monoclinic benzene (C6H6) (space group P21/c), at 1.5 GPa; rVV10; volume per atom: 8.3 Å³/atom [observed: C6H6 (P21/c) at ambient pressure: volume = 8.51 Å³/atom (296 K, diffraction)]
BaGa<sub>2</sub>Se<sub>2</sub>Te<sub>2</sub> (space group Cccm, No. 66); r2SCAN; ε(0): 10.5
Co<sub>3</sub>N (tricobalt nitride) (space group P6<sub>3</sub>22, No. 182), AFM, alternating (0001) planes; LDA; calculated bandgap energy: 0.00 eV
ScSe (scandium monoselenide) (space group P6<sub>3</sub>/mmc, No. 194); r2SCAN+rVV10; compression modulus: 90 GPa
PbTe<sub>2</sub> (space group Pa-3, No. 205); MN12-SX; calculated bandgap energy: 0.90 eV
Fe4PtPd3 (space group P4/mmm), on the lattice of Fe4CoPd3; HSE06; magnetic moment per atom: 1.83 μB/atom
Nb<sub>2</sub>Fe<sub>3</sub>Co (space group P6<sub>3</sub>/mmc, No. 194); PBEsol+SOC; density of electronic states g(E) within roughly 0.4 eV on either side of the Fermi level: 1.306 states/eV per atom; largest atomic spin magnetic moment: 0.960 Bohr magnetons; magnitude of the largest atomic orbital magnetic moment: 0.026 Bohr magnetons
Ba<sub>7</sub>Sc<sub>3</sub>N<sub>2</sub> (space group I4/mmm, No. 139), lattice parameters set to Ba<sub>7</sub>Bi<sub>3</sub>N<sub>2</sub> values; r2SCAN; density of electronic states g(E) within roughly 0.4 eV on either side of the Fermi level: 1.641 states/eV per atom
PrMo<sub>2</sub>Si<sub>2</sub>C (space group P4/mmm, No. 123), (001) biaxial strain, ε<sub>∥</sub> = -2.25%, ε<sub>⊥</sub> = 0; PBEsol; optical reflectance for 589 nm light: 51.67 %; optical constant n at 589 nm: 3.189; absorption index k at 589 nm: 2.974; optical constant n at 193 nm: 1.949; absorption index k at 193 nm: 2.494
Rh<sub>3</sub>Ni<sub>7</sub> (space group C2/m, No. 12); vdW-DF-cx; magnetic moment per atom: 0.59 μB/atom
B8N3As4Sb (space group P3m1); r2SCAN; density ρ: 4.998 g/cm^3; average nearest-neighbor distance: 1.825 Å; a-axis length: 3.173 Å; cell parameter along the c axis: 20.95 Å
V<sub>2</sub>MoTe<sub>6</sub> (space group C2/m, No. 12), uniaxial [100] strain of +1.5%; r2SCAN+D3(BJ); volume per atom: 25.2 Å³/atom
V2Se3Te (space group R3m); r2SCAN+rVV10; compression modulus: 42 GPa
B<sub>5</sub>PAs<sub>3</sub>Sb (space group R3m, No. 160), (0001) biaxial strain, ε<sub>∥</sub> = +1%, ε<sub>⊥</sub> = 0; MACE-MPA-0 (machine-learned potential); elastic strain energy: 3.097 meV per atom; mean in-plane stress (negative in compression): 3.428 GPa
PtCoO2 (space group R-3m), +3% uniaxial strain along [0001]; PBEsol; volume per atom: 10.2 Å³/atom
Y<sub>3</sub>Te<sub>2</sub>Se<sub>2</sub> (space group C2/m, No. 12); LDA (remark: doubtful: it includes the strain energy of another functional's geometry); E<sub>f</sub>: -1.69 eV atom⁻¹
C2HCl5 (space group Pnma), +0.8% uniaxial strain along [001]; r2SCAN+D3(BJ); a-axis length: 10.36 Å; unit-cell edge length b: 10.53 Å; cell parameter along the c axis: 6.238 Å; density ρ: 1.974 g/cm^3; average nearest-neighbor distance: 1.573 Å; shortest Cl–X distance (X in the first shell): 1.767 Å
Ti<sub>4</sub>CoAu (space group P4/mmm, No. 123); EAM (force field) (remark: doubtful: it relaxed to a cell whose proportions differ from the given one's by over 8%); elastic stiffness c44: 58.85 GPa; Voigt-Reuss-Hill Poisson ratio ν<sub>VRH</sub>: 0.372; aggregate compressional wave velocity V<sub>P</sub>: 4.645 km/s; transverse sound velocity v<sub>t</sub> of the polycrystalline aggregate: 2.098 km/s; elastic Debye temperature θ<sub>D</sub>: 275.6 K
C<sub>10</sub>H<sub>10</sub>At<sub>2</sub>N<sub>2</sub>Pd (space group C2/m, No. 12); HSE06 (remark: doubtful); effective mass of electrons: 0.49 m₀
Zr<sub>4</sub>RuAu (space group P4/mmm, No. 123); PET-OMat-S (machine-learned potential) (remark: without LO-TO splitting); maximum zone-center phonon frequency (no LO-TO splitting): 218 cm-1
C5H10N10O2 (space group P-1); r2SCAN+D3(BJ); volume per atom: 10.1 Å³/atom [observed: volume = 10.41 Å³/atom (100 K, diffraction)]
C<sub>6</sub>H<sub>6</sub>O<sub>4</sub> (space group P2<sub>1</sub>, No. 4), under an applied pressure of 2 GPa; r2SCAN+D3(BJ)-ATM; hole conductivity effective mass (directional harmonic mean): 2.812 m₀
BaCu<sub>2</sub>TiS<sub>4</sub> (space group I222, No. 23), under an applied pressure of 3 GPa; r2SCAN; effective mass of electrons: 0.75 m₀
Hf2SSeTe2 (space group Pmm2, #25), under 0.5 GPa pressure; r2SCAN; volume per atom: 28.7 Å³/atom